First-principles data

thoreaulite (Ta₂SnO₆), uniaxial strain ∥ [010]: +2% / HSE / volume per atom: 13.1 A^3/atom; vs experimental value: unstrained Ta2SnO6 (Cc): volume = 12.85 Å³/atom (diffraction)
Cd2HgZn2Te5 in R3m, R3m order with 40% unlike pairs / Stillinger-Weber (force field) / energy measured from that of the R3m ordering with an unlike-pair fraction of 20%: -0.113 meV/atom
MgPd5Cu2 in I4/mmm / PET-MAD-S 1.6 (machine-learned potential) / incompressibility: 141 GPa
Rb2TiBr4I2 in C2/m / r²SCAN / ΔEf: -1.70 eV per atom
Co₆GaAl₅ in Cmmm, (001) biaxial strain, ε = +1% / GGA-PBEsol / volume per atom: 11.4 A^3/atom
Mg₂ZnBN₃ in P6₃/mmc, (0001) biaxial strain, ε = -0.75% / r²SCAN / calculated band gap: 1.29 eV
ZrTiIr4Cu2 in P4/mmm, at 4 GPa / SOGGA / average DOS within approximately ±0.4 eV of the Fermi level: 0.721 states/eV per atom
In8As3Sb5 in C222, -1.6% uniaxial strain along [100] / GGA-PBEsol (remark: doubtful) / strain energy per atom: 1.569 meV/atom
aluminium vanadate in I4₁/amd / HSE06+BSE / EB of the lowest-lying direct exciton: 1.678 eV / energy of the lowest optically active exciton: 3.162 eV / strong-absorption edge at α = 10 × 10⁴ cm⁻¹: 3.057 eV / spectral reflectance at 589 nm: 13.21 % / n at 589 nm: 2.142
Rb₂GeClBr₅ in I4mm, (001) biaxial strain, ε = +1.6% / PET-MAD-S 1.6 (machine-learned potential) / strain energy per atom: 0.759 meV/atom / average in-plane stress (σxx + σyy)/2 (tensile > 0): 0.239 GPa
Ti₄Ir₃ in R3̄ / PET-OMat-S (machine-learned potential) (remark: without LO-TO splitting) / maximum zone-center phonon frequency (no LO-TO splitting): 277 cm-1
rhombohedral silver bismuth selenide in R3̄m, at 1.5 gigapascals / LDA / strong-absorption edge at α = 10 × 10⁴ cm⁻¹: 1.234 eV / spectral reflectance at 589 nm: 66.58 % / n at 589 nm: 5.985 / imaginary refractive index (589 nm): 4.780 / n at 193 nm: 1.079 / imaginary refractive index (193 nm): 1.449
RbOsF₆ in R3̄m / AM05 / electron effective mass m*: 4.88 mₑ
K₂NaTa₃O₉ in P3̄m1 / MACE-MPA-0 (machine-learned potential) / VRH shear modulus G: 109.1 GPa / VRH Young's modulus: 272.0 GPa / elastic constant C11: 318.0 GPa / elastic constant C12: 98.39 GPa / elastic constant C13: 120.7 GPa / elastic constant C33: 294.6 GPa
SrIrRhO₆ in P3̄1c / HSE (remark: doubtful) / largest on-site spin moment: 1.470 μ_B
MgB2GeO6 in R-3 / RPA@r²SCAN / ΔEf: -2.53 eV per atom
KHf₂Cl₆ in P3̄1m / PET-OMat-S (machine-learned potential) (remark: without LO-TO splitting) / maximum zone-center phonon frequency (no LO-TO splitting): 281 cm-1
TaNbRuCo₃ in R3m / GGA-PBEsol / volume per atom: 12.9 A^3/atom
BaYRe₄P₄ in P4/mmm, at 3 gigapascals / HSE / average DOS within approximately ±0.2 eV of the Fermi level: 0.361 states/eV per atom / VRH shear modulus G: 42.15 GPa / VRH Young's modulus: 114.5 GPa / elastic constant C11: 312.8 GPa / elastic constant C12: 77.27 GPa / elastic constant C13: 81.85 GPa
Na₄AgI₅ in R3̄m / GGA-PBEsol / volume per atom: 31.5 A^3/atom
Ga3B4N4P3 in R3m / r²SCAN+rVV10 / lattice parameter a: 2.976 Å / c-axis length: 61.72 Å / crystal density: 4.224 g/cm³ / mean nearest-neighbour (NN) spacing: 1.812 Å / shortest P–neighbor distance in the first coordination shell: 1.863 Å / largest P–ligand distance in the first coordination shell: 1.964 Å
C6Cl2N2S4 in P21/c, +2.4% biaxial strain in the (001) plane, other dimensions held / LDA (remark: doubtful) / electron effective mass m*: 1.96 mₑ
C7H7ClO4 in P-1, at 1 GPa / r²SCAN+D3(BJ) / lattice parameter a: 3.556 Å / lattice parameter b: 8.005 Å / crystal density: 1.781 g/cm³ / mean nearest-neighbour (NN) spacing: 1.147 Å / shortest H–neighbor distance in the first coordination shell: 0.973 Å / largest H–ligand distance in the first coordination shell: 1.082 Å; vs experimental value: C7H7ClO4 (P-1): a = 3.729, b = 8.243, c = 13.056 Å (single crystal, 120 K, single-crystal diffraction, on the paper's own axes)
CCl₃F₃Si in C2/m, at 3 gigapascals / HSE06+D3 / lowest zone-center optical phonon frequency (negative if imaginary): 23.99 cm-1